First-principles data

1. Na3Sr3AsSb2 (P-62m): PET-OMat-S (machine-learned potential) volume 31 Å³ per atom
2. ordered Rb0.5Na0.5MgBi (P4mm): GGA-PBEsol volume 33 Å³ per atom
3. CaMg2Sb2 (P-3m1), under biaxial strain of +2% in the (0001) plane: GGA-PBEsol volume 29 Å³ per atom [experiment: unstrained CaMg2Sb2 (P-3m1): volume = 28.51 Å³/atom (diffraction)]
4. TaWCSe2 (P3m1): r2SCAN+rVV10 volume 17 Å³ per atom
5. NiO2F2 (P-1): r2SCAN+rVV10 volume 11 Å³ per atom
6. V4GaSi (P4/mmm): HSE volume 13 Å³ per atom
7. 1T-HfSe2 (P-3m1), pressurized to 6 GPa: r2SCAN+D3(BJ) volume 22 Å³ per atom
8. L12 MnNi3 (Pm-3m), uniaxially strained by +1% along [001]: TM volume 11 Å³ per atom [experiment: unstrained MnNi3 (Pm-3m): volume = 11.60 Å³/atom (diffraction)]
9. MnFe2Ru (I4/mmm): optPBE-vdW volume 11 Å³ per atom
10. B2 ScRu (Pm-3m): PET-OMAD-S (machine-learned potential) volume 16 Å³ per atom [experiment: volume = 16.43 Å³/atom (diffraction)]
11. CoAgSn2 (P-3m1): GGA-PBEsol volume 19 Å³ per atom
12. Fe2NiPd (Cmmm): EAM (force field) volume 13 Å³ per atom
13. RhPdCuAl (F-43m), pressurized to 6 GPa: WC volume 13 Å³ per atom
14. AlBr2 (C2/m): DFT-LDA (remark: doubtful: it relaxed to a cell whose proportions differ from the given one's by over 8%) volume 30 Å³ per atom
15. cristobalite-type PNO (I2_12_12_1), uniaxially strained by +0.8% along [100]: PBEsol+D3(BJ) volume 12 Å³ per atom
16. TiNiAl2 (P4/mmm): r²SCAN volume 14 Å³ per atom
17. AlBN2 (Pm), under biaxial strain of -1.5% in the (100) plane: rev-vdW-DF2 volume 9 Å³ per atom
18. SrGeSO6 (P312): GGA-PBEsol volume 12 Å³ per atom
19. La2AuSi (Amm2): HSE volume 27 Å³ per atom
20. Ta2AgGa5 (P4/mmm): SevenNet-0 (machine-learned potential) volume 17 Å³ per atom
21. InAlTe3 (P2_1/m): GGA-PBEsol volume 34 Å³ per atom
22. SnSi3GeO9 (C2): r²SCAN volume 12 Å³ per atom
23. TiAs2O6ClF (P3): SevenNet-l3i5+D3(BJ) (machine-learned potential) volume 16 Å³ per atom
24. YIrAl4Si2 (P4/mmm): PET-OMAD-S (machine-learned potential) volume 17 Å³ per atom
25. SrNbOsGa (F-43m): r²SCAN volume 18 Å³ per atom
26. In2Ti2O7 (C2/m), under biaxial strain of -1% in the (001) plane: MACE-MPA-0 (machine-learned potential) volume 14 Å³ per atom
27. ordered FeSn0.5Ge0.5 (Fm-3m): r²SCAN volume 13 Å³ per atom
28. Ta4W (I4/m): r2SCAN+SOC volume 18 Å³ per atom
29. ZrSiCSn (P3m1): MACE-MPA-0 (machine-learned potential) volume 19 Å³ per atom
30. Mg2TaIn (P4/mmm): r²SCAN volume 19 Å³ per atom
31. FeB-type HfSi, pressurized to 5 GPa: GGA-PBEsol volume 16 Å³ per atom [experiment: HfSi (Pnma) at ambient pressure: volume = 16.97 Å³/atom (diffraction)]
32. Pb2MgSnTe4 (R3m), +1% biaxial strain in the (11-20) plane: HSE volume 32 Å³ per atom